DFT results

Compound & Symmetry & System & Theory & Remark & Magnetic moment [μB per atom] & measured \\
\hline
D019 Fe$_3$Ge & - & +2.4% uniaxial strain along [0001], other dimensions held & r2SCAN meta-GGA & - & 1.93 & unstrained Fe3Ge (Ni3Sn type (D019), P63/mmc): saturation moment per atom = 1.65 μB (extrapolated to 0 K) \\
Cr1 N4 Ti1 W2 & P$\bar{6}$m2 & - & HSE06 hybrid DFT & doubtful & 0.29 & - \\
TlMnF3 & Pm-3m & - & AM05 & - & 0.00 & - \\
Al1 Co2 Cu4 & P1 & - & DFT (PBEsol) & - & 0.33 & - \\
Fe3CoCr8O16 & P-4m2 & - & PBE+U & - & 0.32 & - \\
cubic SrVO$_3$ & - & +6.75% shear strain between [110] and [001] & r2SCAN meta-GGA & - & 0.20 & - \\
Mn4P3 & C2/m & at 12 GPa & r2SCAN meta-GGA & - & 1.26 & - \\
CoPt2Ni5 & I4/mmm & - & r2SCAN+SOC & - & 0.75 & - \\
Mg1 Mn4 S3 Se2 & R3m & - & DFT-LDA & not the ground state & 1.98 & - \\
O4 Rb4 Ru1 & C2/m & on the lattice of Cs4RuO4 & HSE06 hybrid DFT & - & 0.22 & - \\
Fe2 Mg1 O9 Sr3 & P$\bar{3}$m1 & -4.5% biaxial strain in the (0001) plane & vdW-DF-C09 & - & 0.00 & - \\
iron monoaluminide (FeAl) & Pm$\bar{3}$m & +1% uniaxial strain along [110] & DFT (PBEsol) & - & 0.34 & - \\
Co4 Ga3 Ge1 & P4/mmm & at 10 GPa & HSE06 hybrid DFT & - & 0.39 & - \\
Co3 Fe1 Zn4 & P4/mmm & - & DFT (PBEsol) & - & 0.69 & - \\
Ag3 Ga2 Ti5 & P3m1 & - & r2SCAN meta-GGA & - & 0.12 & - \\
Mn1 Ni7 & P$\bar{6}$m2 & - & HSE06 hybrid DFT & - & 1.18 & - \\
Co4Ge & C2/c & - & DFT (PBEsol) & - & 0.95 & - \\
Ti4Ir2Co4NiPtAl4 & I-42m & +2% uniaxial strain along [001] & DFT (PBEsol) & - & 0.19 & - \\
Mo1 Pt2 Se8 V1 & P2 & - & HSE06 hybrid DFT & doubtful & 0.08 & - \\
Ag2 Al3 Co1 & P4/mmm & - & DFT (PBEsol) & - & 0.09 & - \\
FePt3Ni4 & Immm & - & DFT (PBEsol) & - & 0.86 & - \\
Bi1 Fe1 O4 & I4$_1$/a & at 6 GPa & HSE06 hybrid DFT & doubtful: the result may owe much to the strain of another method's geometry & 0.51 & - \\
CrB-type manganese monoboride & - & - & DFT-LDA & doubtful: the pseudopotential, basis or grid may have caused an error & 0.88 & saturation moment per atom = 0.77 μB (10 K, vibrating-sample magnetometry) \\
Ca1 Ge2 Mn1 Ru1 & I$\bar{4}$m2 & spins up-up-down & AM05 & - & 0.18 & - \\
C$_4$H$_{12}$Br$_4$FeP & F$\bar{4}$3m & - & DFT-LDA & - & 0.23 & - \\
CrZn & P4/nmm & spins up-down-up-down & HSEsol & - & 0.00 & - \\
double perovskite La$_2$FeCoO$_6$ & R$\bar{3}$ & -0.75% uniaxial strain along [0001] & r2SCAN meta-GGA & - & 0.50 & - \\
Fe2 O6 Sr1 & P6$_3$/mcm & - & HSE06 hybrid DFT & not the ground state & 0.67 & - \\
fergusonite gadolinium niobate & - & - & MS-B86bl & - & 1.17 & - \\
NiCo4 & I4/mmm & - & MS0 & - & 1.53 & - \\
Ru5Ni3 & Im-3m & - & HSE06 hybrid DFT & - & 0.38 & - \\
C4H12Cl2CoN20 & P4nc & at 16 GPa & HSE06 hybrid DFT & - & 0.03 & - \\